Simulation summary

Formula; Space group; Case; Theory; Remark; Result; measured
Zr2FeSi2; C2/m; -; HSE03; -; electronic density of states near the Fermi level (within about 0.2 eV) 0.345 states/eV per atom; -
FeCo3Ni3; P63/m; (0001)-plane biaxial strain: -2.4%; DFT (PBEsol); -; strain component in the direction normal to (0001) 1.397 %; -
Au3Cu4Si; P4/mmm; at p = 9 GPa; rSCAN; -; electronic density of states near the Fermi level (within about 0.2 eV) 0.273 states/eV per atom; -
MgB2GeN4; I-42m; -; SG4; -; volume per atom 8.4 Å³ per atom; -
PdCu8; I4/mmm; [001] axis strained uniaxially by -1.2%; r2SCAN meta-GGA; -; "energy difference ΔE with respect to the unstrained lattice 0.280 meV/atom; uniaxial stress (tension positive) -0.657 GPa"; -
PbSi4O9; C2; -; DFT (PBEsol); doubtful; electron effective mass 1.42 m_0; -
CsMnBiCl6; P312; -; PBEsol+DMFT; -; calculated VBM–CBM gap 3.93 eV; -
ordered Mg0.125Zn0.875S; I-42m; -; PBE0-1/3; -; calculated VBM–CBM gap 4.77 eV; -
ZrNiSi3; Cmmm; -; DFT (PBEsol); -; bulk modulus B 159 GPa; -
La3Fe2Ge4; C2/m; shear strain of +1.2% between the [100] and [010] directions; DFT (PBEsol); -; "electronic density of states near the Fermi level (within about 0.2 eV) 0.855 states/eV per atom; degree of spin polarisation around EF -12.49 %; largest on-site spin moment 0.388 Bohr magnetons; energy difference ΔE with respect to the unstrained lattice 0.622 meV/atom; shear stress 0.807 GPa"; -
AuCN; P6mm; -; HSE06+D3; -; calculated VBM–CBM gap 2.46 eV; -
Ta5WCr4; P4/mmm; -; DFT (PBEsol); -; "C33 385.1 GPa; C44 45.36 GPa; ν_VRH 0.374; longitudinal wave velocity of the polycrystalline aggregate 4.752 km/s; aggregate shear-wave velocity VS 2.131 km/s; elastic-constant Debye temperature TD 291.2 K"; -
Sr2NbIrO6; Fm-3m; -; DFT (PBEsol); -; static dielectric constant ε0 31.1; -
Mg4Sn3S7; Imm2; -; GAM; -; direction-averaged hole mass mh (harmonic mean) 0.375 m_0; -
Ca3AlN3; Cmcm; -; SevenNet-l3i5 (machine-learned potential); -; "polycrystalline shear modulus in the Voigt-Reuss-Hill approximation 39.62 GPa; aggregate Young's modulus Y (VRH) 101.6 GPa; ν_VRH 0.282; longitudinal wave velocity of the polycrystalline aggregate 6.809 km/s; aggregate shear-wave velocity VS 3.751 km/s; elastic-constant Debye temperature TD 494.5 K"; -
AgRu; P4/mmm; -; WC; -; volume per atom 15.1 Å³ per atom; -
Na2ScBiSe2S2; P2/m; (001)-plane biaxial strain: +1%; DFT (PBEsol); -; "strong-absorption edge at α = 10 × 10⁴ cm⁻¹ 2.267 eV; reflectance R at λ = 589 nm 35.27 %; 589 nm refractive index 3.918; optical extinction coefficient at a wavelength of 589 nm 0.157; 193 nm refractive index 1.117; optical extinction coefficient at a wavelength of 193 nm 1.383"; -
post-perovskite Fe2O3; Cmcm; -0.8% biaxial strain in the (001) plane; r2SCAN meta-GGA; -; "electronic density of states near the Fermi level (within about 0.2 eV) 0.270 states/eV per atom; degree of spin polarisation around EF 62.20 %; largest on-site spin moment 4.108 Bohr magnetons; energy difference ΔE with respect to the unstrained lattice 1.451 meV/atom; mean biaxial stress (tension positive) -2.667 GPa"; unstrained Fe2O3 (α, corundum, R-3c): ordered moment 5 μB (for Fe)
SrV10O15; Cmce; [010] axis strained uniaxially by +2%; r2SCAN meta-GGA; -; volume per atom 10.5 Å³ per atom; unstrained SrV10O15 (Cmce): volume 10.29 Å³/atom (diffraction)
Ga2Al2BAs5; R3m; [0001] axis strained uniaxially by -2.4%; SevenNet-0 (machine-learned potential); -; "energy difference ΔE with respect to the unstrained lattice 4.185 meV/atom; uniaxial stress (tension positive) -2.600 GPa"; -
ε-Fe; -; shear strain of +3.6% between the [11-20] and [1-100] directions; DFT-LDA; -; calculated VBM–CBM gap 0.00 eV; unstrained Fe (Im-3m): band gap 0 eV (a metal, no gap)
In6BP2Sb5; R3m; -; DFT (PBEsol); -; volume per atom 30.0 Å³ per atom; -
AgCd2GaS4; Pm; -; HSE06 hybrid DFT; -; calculated VBM–CBM gap 0.44 eV; AgCd2GaS4 (orthorhombic): optical gap 2.15 eV (300 K, n-type)
RhPt5; Cmmm; -; HSE06 hybrid DFT; -; bulk modulus B 278 GPa; -